DFT results

Li₅Cd₄ (P3̄m1); PBEsol; V/N: 17.8 Å³ per atom
Re2S2TeSe (Imm2); r²SCAN; mean Se–neighbor distance (3 nearest neighbors): 2.667 angstrom
ordered W₀.₅Mo₀.₅Ge₀.₅Si₁.₅ (Amm2); PET-MAD-S 1.6 (machine-learned potential); compression modulus: 191 GPa
TaW3 (Immm), -2% biaxial strain in the (001) plane; PET-OMAD-S (machine-learned potential) (remark: without LO-TO splitting); highest phonon wavenumber at q = 0 (without LO–TO splitting): 225 1/cm
MgGa2S3Te (P1); PBEsol; E_f: -0.79 eV atom⁻¹
CuAgHgGeSe₃Te (P1); PET-OMAD-S (machine-learned potential); E_f: -0.16 eV atom⁻¹
RbCdSbBr₆ (P312); OFR2; V/N: 36.5 Å³ per atom
rock-salt tantalum(IV) carbide, applied [001]–[110] shear of +2.25%; r²SCAN; near-Fermi-level density of states (DOS, window half-width ≈ 0.2 eV): 0.302 states/eV per atom; mean Fermi speed: 9.854 10⁵ m/s; isotropically averaged Drude plasma energy: 8.463 eV; bulk resistivity × MFP, directional mean: 6.948 10⁻¹⁶ Ω m²; E_strained − E_unstrained: 3.500 meV/atom; σ_shear: 4.532 GPa; vs observed: unstrained TaC (Fm-3m): plasma energy = 7.9 eV (fit to optical phase data)
TaCr2 (Fd-3m), +1.5% biaxial strain in the (111) plane; r²SCAN; near-Fermi-level density of states (DOS, window half-width ≈ 0.2 eV): 0.864 states/eV per atom; E_strained − E_unstrained: 7.076 meV/atom; mean biaxial stress (tension positive): 5.442 GPa
ordered CuIn₀.₅Ga₀.₅Te₂ (I4̄2m); HSE06; calculated E_g (direct): 0.819 eV; harmonic mean of the directional hole effective masses: 0.188 m_e; vs observed: CuIn0.5Ga0.5Te2 (alloy, I-42d): band gap = 1.27 eV (film, optical absorption)
Co2HfSi2 (I4/mmm), -3% biaxial strain in the (100) plane; PBEsol; near-Fermi-level density of states (DOS, window half-width ≈ 0.2 eV): 0.538 states/eV per atom; isotropically averaged Drude plasma energy: 4.470 eV; bulk resistivity × MFP, directional mean: 11.37 10⁻¹⁶ Ω m²; E_strained − E_unstrained: 28.73 meV/atom; mean biaxial stress (tension positive): -12.29 GPa
chalcopyrite magnesium germanium diarsenide; r²SCAN; C44: 42.06 GPa; Poisson's ratio from the Hill-averaged bulk and shear moduli: 0.290; longitudinal wave velocity of the polycrystalline aggregate: 4.891 km s⁻¹; S-wave velocity of the polycrystalline material: 2.662 km s⁻¹; Debye temperature from elastic wave velocities: 303.8 K
ZrPtPb (F-43m); r²SCAN (remark: without LO-TO splitting); highest phonon wavenumber at q = 0 (without LO–TO splitting): 173 1/cm
Ti (P6/mmm), +1.2% uniaxial strain along [1-100]; r²SCAN; V/N: 17.1 Å³ per atom; vs observed: unstrained Ti (P63/mmc): volume = 17.66 Å³/atom (diffraction)
LiPbIrH₆ (F4̄3m); HSE06; calculated bandgap energy: 2.78 eV
La2InS4Cl (C2/m); r²SCAN; effective mass of electrons: 0.28 m_e